DFT results

La₂AuSi₃ (space group P-6m2) | PET-OMat-S (machine-learned potential) | single-crystal elastic constant C44 53.15 GPa | Poisson's ratio (Voigt–Reuss–Hill average) 0.293 | polycrystalline longitudinal sound velocity 4.452 km s⁻¹ | shear sound speed (polycrystalline) 2.409 km s⁻¹ | Debye temperature ΘD from the average sound velocity 283.0 K
VMnAl2 (space group F-43m), -3% uniaxial strain along [110] | DFT-HSE06 | calculated lowest direct bandgap 0.590 eV | strain energy 3.541 meV/atom | stress along the uniaxial loading direction (positive for tension) -3.233 GPa
SrLaPSe (space group R3m) | DFT-PBEsol (remark: doubtful) | static relative permittivity 20.2
CoNiZn₂ (space group P4/mmm) | DFT-HSE06 (remark: without LO-TO splitting) | highest optical phonon frequency at Γ 244 1/cm
Zr₂Te₃SeCl₄ (space group Cm) | r²SCAN+D3(BJ) | formation energy -1.43 eV per atom
LaAgSb₂ (space group P4/nmm) | PET-MAD-S 1.6 (machine-learned potential) (remark: without LO-TO splitting) | highest optical phonon frequency at Γ 136 1/cm [measured: highest zone-centre phonon 151 cm⁻¹ (single crystal, 295 K, Raman)]
ScSb₃Se₄Te₂ (space group Pm) | HSE06+D3(BJ) | conduction-band effective mass 0.52 m_0
ordered Sr₀.₅Ba₀.₅F₂ (space group R-3m) | HSE12 | calculated VBM–CBM gap 9.29 eV
CsRbH₂S₂ (space group Pm) | DD-PBE0 | calculated VBM–CBM gap 5.82 eV
Cu₂SiTe₃ (space group Imm2) | MS2 | mean density of states in a window of roughly ±0.2 eV centred on EF 0.119 states/eV per atom
BaZn (space group Cmcm) | BEEF-vdW | formation energy -0.22 eV per atom
CuIr₃ (space group Cmmm) | DFT-PBEsol | K0 324 GPa
TaSnSSe₃ (space group P3m1) | optB88-vdW (remark: without LO-TO splitting) | highest optical phonon frequency at Γ 320 1/cm
CaYSeS (space group R3m), +1.2% shear strain between [0001] and [1-100] | DFT (LDA) | calculated VBM–CBM gap 0.00 eV
Nb₂Au (space group P-1) | DFT-r2SCAN | lattice constant a 3.443 angstrom | lattice parameter b 5.505 angstrom | unit-cell edge length c 6.187 angstrom | density 11.88 g/cc | average nearest-neighbor distance ⟨dNN⟩ 2.793 angstrom | mean bond length at the Nb site for 10-fold coordination 2.896 angstrom
Sn4GeS4Se6 (space group P3m1) | r²SCAN0 | calculated lowest direct bandgap 1.991 eV